Calculated properties

With SCAN, we obtain for the BiP(11-20) surface (#160) (8.1 Å thick layer) a WF of 4.08 eV.
With DFT-LDA, we obtain for a B atom occupying a C lattice site (B_C) in Cs2PdC2 (#164) (1 out of 12) (remark: doubtful) a total magnetic moment per cell of 1 Bohr magnetons and a maximum spin magnetic moment on a single atom of 0.190 Bohr magnetons.
Calculations on Co5Ni (P2/m) with GGA-PBEsol yield a formation enthalpy of 0.01 eV atom⁻¹.
Calculations on Al (#225) with DFT-LDA yield a density of states within about 0.2 eV of the Fermi energy of 0.415 states/eV per atom and a mean Fermi speed of 14.43 10⁵ m/s.
Calculations on a neutral vacancy on the Se sublattice (V_Se) (site 3 of 3) in a sheet of Ge2SSe3 (36-atom supercell, elemental reference states) with r²SCAN (remark: doubtful: it includes the strain energy of another functional's geometry) yield an energy of formation of 0.22 eV.
With LAK, we obtain for the (11-20) surface of InGaAsSb (R3m) (8.8 Å film) a calculated lowest direct bandgap of 1.173 eV.
Calculations on ScGe2SbSe5 (#156) with rVV10 yield a cell volume per atom of 25.1 Å³ per atom.
With GGA-PBE, we obtain for a neutral vacancy on the Ge sublattice (V_Ge) in MgGeSSe (#160) (28-atom supercell, elemental reference states) an energy of formation of 0.72 eV.
With RPBE, we obtain for Al3P2As (#1) a calculated maximum gap around the Fermi energy of 1.499 eV and a calculated gap between the highest occupied and lowest unoccupied levels of 1.499 eV.
Calculations on the Na6SbBi(11-20) surface (#187) (5.4 Å thick layer) with HSE yield a calculated lowest direct bandgap of 0.801 eV.
Calculations on an ultrathin sheet of WMoTe4 (#31) (1-layer) with r²SCAN+D3(BJ) yield a formation enthalpy of -0.11 eV atom⁻¹.
As measured, C (graphene monolayer, P63/mmc) has a work function of 4.41 eV (monolayer, UPS). With rev-vdW-DF2, we obtain for an ultrathin sheet of hexagonal graphite (C) (5L) a WF of 4.49 eV.